At the LDA level, CrCo8 (space group I4/mmm) (remark: doubtful) shows a DOS within ~0.2 eV of EF of 1.451 states/eV per atom, a DOS spin polarization near EF of -35.59 % and a maximum local spin moment of 1.332 μ_B.
At the PBEsol level, MnAu4Mg3 (space group No. 139) shows a volume per atom of 16.8 Å^3/atom.
At the revTPSS level, Pb3CdS4 (space group P4/mmm) shows a volume per atom of 25.2 Å^3/atom.
At the SevenNet-l3i5 (machine-learned potential) level, PbIr2S6 (space group P-31m) shows a Voigt–Reuss–Hill shear modulus of 10.67 GPa, a Hill Young's modulus EH of 30.01 GPa, an elastic tensor component C11 of 100.7 GPa, an elastic tensor component C12 of 86.59 GPa, an elastic tensor component C13 of 41.88 GPa and an elastic tensor component C33 of 42.17 GPa.
At the PBEsol+DMFT level, MnPd7 (space group No. 166) shows a long-time d-shell moment in the paramagnet (maximum over sites) of 4.162 μ_B and a largest instantaneous d-shell magnetic moment of 4.232 μ_B.
According to mBEEF, Ir5Au (space group No. 65) has a DOS within ~0.2 eV of EF of 1.258 states/eV per atom.
According to PBEsol, CaC2 (space group No. 139) (under 8 GPa) has a calculated minimum direct energy gap of 1.843 eV.
At the r2SCAN level, AgCu5 (space group P-3m1) shows a DOS within ~0.2 eV of EF of 0.281 states/eV per atom.
At the r2SCAN level, Mn6BSi2 (space group No. 189) (ferromagnetic (0001) sheets with alternating magnetization) shows a volume per atom of 11.2 Å^3/atom.
At the HSE06 level, Cu2CoAl4 (space group No. 123) (remark: without LO-TO splitting) shows a maximum zone-center phonon frequency (no LO-TO splitting) of 349 cm⁻¹.
At the PBEsol level, Al7P2BiSb4 (space group R3m) shows a ΔEf of -0.14 eV atom⁻¹.
At the AM05 level, Fe6GaIn (space group P4/mmm) shows a total magnetic moment per atom of 1.74 μB per atom.
According to rigid-ion Morse (force field), Ca2SnO4 (space group No. 55) (biaxially strained by -1.5% in the (010) plane) has a strain energy of 4.103 meV per atom and an average in-plane stress (σxx + σyy)/2 (tensile > 0) of -3.365 GPa.
At the r2SCAN+rVV10 level, Zr2TiCo2Si3 (space group No. 36) shows a volume per atom of 14.7 Å^3/atom.
At the vdW-DF-C09 level, Cu4Zn5 (space group No. 139) (biaxially strained by -1% in the (001) plane) shows a DOS within ~0.2 eV of EF of 0.212 states/eV per atom.
According to HSE06, Pb3Zn2S5 (space group No. 139) has a ΔEf of -0.52 eV atom⁻¹.
At the optB88-vdW level, Ga2TeS (space group No. 123) shows a DOS within ~0.2 eV of EF of 0.367 states/eV per atom and a Fermi velocity averaged over the Fermi surface of 8.637 10⁵ m/s.
According to r2SCAN+rVV10, V4GaC2As (space group No. 187) has a DOS within ~0.2 eV of EF of 0.533 states/eV per atom.
At the r2SCAN level, Ir2Sn2SeS (space group Pc) (+2.4% biaxial strain in the (010) plane) shows an electron band mass of 1.65 mₑ.
At the r2SCAN level, Ga4Sb3N (space group No. 221) shows a bulk modulus B of 71 GPa.
According to r2SCAN+rVV10, C5FeO5 (space group No. 15) (under 6 GPa) has a volume per atom of 11.8 Å^3/atom. As measured, C5FeO5 (C2/c) at ambient pressure has a volume of 16.01 Å³/atom (diffraction).
At the r2SCAN level, La4InSbSe2 (space group No. 10) shows a Debye temperature (elastic) of 226.6 K.
According to r2SCAN+D3(BJ)-ATM+SOC, BaSr2Mg3O6 (space group No. 5) has a hole effective mass (harmonic mean over directions) of 2.904 mₑ.
At the PET-MAD-S 1.6 (machine-learned potential) level, La2Mg5Si3 (space group No. 99) shows a bulk modulus B of 60 GPa.
At the HSE06 level, wurtzite CdTe (shear strain of +2.4% between the [11-20] and [1-100] directions) shows an electron band mass of 0.10 mₑ. Measurements on unstrained CdTe (F-43m) find an electron mass of 0.11 m_e (298 K).
According to PBEsol, Ta3VIr2 (space group Fmm2) has a ΔEf of -0.31 eV atom⁻¹.
According to HSE06, La2Mn2O5 (space group No. 55) (shear strain of +3% between the [001] and [010] directions) has a calculated bandgap energy of 0.00 eV.
According to WC, Y2NiZn3 (space group No. 25) has a DOS within ~0.2 eV of EF of 0.804 states/eV per atom.
At the HSE06 level, Mg4SSe3 (space group No. 31) shows a calculated bandgap energy of 3.85 eV.
According to HSE06, Al5PAs3Sb (space group No. 44) (Imm2 site ordering, fraction of unlike pairs = 40%) has a calculated bandgap energy of 1.66 eV.
According to r2SCAN+D3(BJ)-ATM, ZrTiN2 (space group No. 5) has a ΔEf of -1.94 eV atom⁻¹.
According to r2SCAN-L, VFe2Pt2 (space group No. 12) (remark: doubtful) has a total magnetic moment per atom of 0.89 μB per atom.